DFT results

[r²SCAN+rVV10+SOC] BaSrSbCl (R3m, #160): calculated band gap = 0.99 eV
[r²SCAN] Ru4CuPt3Al8 (I4/mmm): density = 9.782 g/cm³, mean distance to the nearest neighbour = 2.584 Å, lattice constant a = 8.345 Å, lattice constant c = 6.187 Å, mean distance from the Cu site to its 8 nearest neighbours = 2.580 Å
[r²SCAN] WRhPtPd (P4mm): energy of formation = -0.20 eV per atom
[SevenNet-0 (machine-learned potential)] CdZn3SnO6 (R3m, #160), under +6.75% shear between [1-100] and [0001]: energy relative to the unstrained cell = 5.835 meV/atom, shear stress = 2.124 GPa
[PBEsol+D3(BJ)] Li2MgI4 (Cmmm): calculated smallest direct gap = 3.530 eV
[HISS] Mg2Y2Rh4SnSi3 (C2/m), P-1 order with 46% unlike pairs (remark: doubtful: it includes the strain energy of another functional's geometry): energy relative to the Cm order = -6.537 meV/atom
[PET-MAD-S 1.6 (machine-learned potential)] SnPbSi4CGe5 (R3, #146), biaxially strained by +2.4% in the (0001) plane: energy relative to the unstrained cell = 11.23 meV/atom, mean in-plane stress, positive in tension = 3.365 GPa
[AM05] Cu3Ge (P63/mmc, #194): density of states within about 0.2 eV of the Fermi level = 0.261 states/eV per atom
[PBEsol] In2Al3As3Sb2 (Imm2): energy of formation = -0.21 eV per atom
[PBEsol] Cr6Al2O (P-3m1): energy of formation = -0.22 eV per atom
[rev-vdW-DF2] CuP2MoSe6 (C2/c, #15): net moment = 0.29 μB per atom
[r²SCAN+D4] C4O2Se4 (P21/c, #14), (010) biaxial strain, ε_∥ = +1.5%, ε_⊥ = 0: calculated band gap = 2.67 eV
[PET-OMat-S (machine-learned potential)] Ni2AgSn (F-43m, #216): lowest optical phonon at the zone centre (negative if imaginary) = 126.3 cm⁻¹
[PBEsol] NaInSnF6 (P312): calculated smallest direct gap = 2.965 eV
[WC] Mg2CdO3 (P2/m): volume = 10.9 Å³ per atom
[r²SCAN+D3(BJ)] N2S3O2 (C2/c): volume = 16.6 Å³ per atom
[HSE06] Mn4ZnGaN2 (P-6m2, #187): calculated band gap = 0.00 eV
[HSEsol] ZnTl3AsSe4 (P1, #1), biaxially strained by +1% in the (001) plane: calculated smallest direct gap = 0.681 eV
[HSE06] MnIr3Al2 (P-3m1), at 20 GPa: calculated band gap = 0.00 eV
[PBEsol] Hf2N2O (I4/mmm, #139): mean electronic relative permittivity = 5.465, long-wavelength refractive index (mean over directions) = 2.338
[optB88-vdW] anatase-type ZrO2 (I41/amd, #141) (remark: doubtful): hole mass (harmonic mean over directions) = 1.869 m_e
[PBEsol] Na2BrI (R-3m, #166): bulk modulus = 20 GPa
[PBEsol] ScPt2Pb (Cmcm, #63): bulk modulus = 118 GPa
[MACE-MPA-0 (machine-learned potential)] A15 Nb: volume = 18.8 Å³ per atom [experiment: Nb (Im-3m): volume = 17.98 Å³/atom (diffraction)]